Calculated properties

distorted-rutile NbO2 in I41/a by DFT-HSE06 -> calculated energy gap 1.47 eV; vs experimental value: band gap 0.88 eV
foordite (SnNb2O6), ε_biax = +4.5% in the (001) plane by PET-MAD-S 1.6 (machine-learned potential) -> volume 13.8 A^3/atom; vs experimental value: unstrained SnNb2O6 (C2/c): volume 12.87 Å³/atom (diffraction)
Mg6Rh2Pt in P-3m1, +1% biaxial strain in the (0001) plane by DFT-r2SCAN -> volume 16.8 A^3/atom
Co3Ga in Cmcm by PET-OMat-S (machine-learned potential) -> volume 11.5 A^3/atom
Cr5Rh in P4/mmm by optB86b-vdW (remark: doubtful) -> D(E) averaged from about 0.2 eV below to about 0.2 eV above EF 0.936 states/eV per atom, spin polarization near the Fermi level 67.68 %, max. atomic spin moment ms 1.936 μ_B
TiV4Mo in F-43m by PET-OMat-S (machine-learned potential) -> volume 14.5 A^3/atom
Ti2MoPt in P4/mmm by revTPSS -> formation energy -0.60 eV atom⁻¹
Mg3La3Pt2Ag in P-62m by DFT-PBEsol -> formation energy -0.68 eV atom⁻¹
B2Sb3N4P in I-4m2 by PET-OMAD-S (machine-learned potential) (remark: without LO-TO splitting) -> highest Γ-point phonon frequency 787 cm-1
Mo2IrAg2Pt3 in Pmm2 by DFT-r2SCAN -> longest Pt–X distance (X = first-shell neighbor) 2.858 angstrom
LiRuBi2O6 in R3 by AM05 (remark: not the ground state) -> max. atomic spin moment ms 1.168 μ_B
Sc4SnTe4 in C2/m by DFT-PBEsol -> formation energy -1.10 eV atom⁻¹
rhombohedral MoS2, under +3% shear between [1-100] and [0001] by non-SCC DFTB+LJ (tight binding) -> hole effective mass (harmonic mean over directions) 0.741 m₀; vs experimental value: unstrained MoS2 (2H, P63/mmc): hole mass 0.8 m_e (in the basal plane, 20 K, ARPES)
CaRuCuSi2 in I-4m2, ε_biax = -1% in the (001) plane by DFT-PBEsol -> D(E) averaged from about 0.2 eV below to about 0.2 eV above EF 0.546 states/eV per atom, average of the two in-plane principal stresses (tension taken as positive) -1.526 GPa
Cs4Au2SbP in Amm2 by PET-OMat-S (machine-learned potential) -> bulk modulus K 13 GPa
Sc3Ga2Al3N8 in Cmm2 by DFT-r2SCAN -> volume 12.1 A^3/atom
CsBiS2 in R3m by TASK -> electron effective mass 0.31 m₀
BaAs2O6 in C2/c by DFT-PBEsol -> volume 14.1 A^3/atom
Ti3Au in Pm-3m, on the lattice of Ti3Cu by WC -> D(E) averaged from about 0.2 eV below to about 0.2 eV above EF 1.496 states/eV per atom, ⟨vF⟩ 2.039 10⁵ m/s
Cd6Ni in R-3 by DFT-HSE06 -> bulk modulus K 67 GPa
LaGa2 in P6/mmm, +2% axial strain in the [1-100] direction by DFT-r2SCAN -> unit-cell edge length a 4.356 angstrom, c 4.473 angstrom, ρ_calc 6.364 g/cm^3, mean nearest-neighbour distance 2.775 angstrom, smallest first-neighbour distance of gallium 2.491 angstrom, longest Ga–X distance (X = first-shell neighbor) 2.519 angstrom; vs experimental value: unstrained LaGa2 (P6/mmm): a = 4.309, c = 4.425 Å (293 K, diffraction)
HfGe2SiO8 in Cmmm by MACE-MPA-0 (machine-learned potential) -> bulk modulus K 223 GPa
HfScIr2 in P42/mmc, +1.2% axial strain in the [100] direction by DFT-PBEsol (remark: doubtful: the cells may differ in a second way, such as a distortion that only some of them made, so their differences needn't come from the stated change) -> D(E) averaged from about 0.4 eV below to about 0.4 eV above EF 0.584 states/eV per atom
PdCo2Si4 in R-3m by MACE-MPA-0 (machine-learned potential) -> bulk modulus K 150 GPa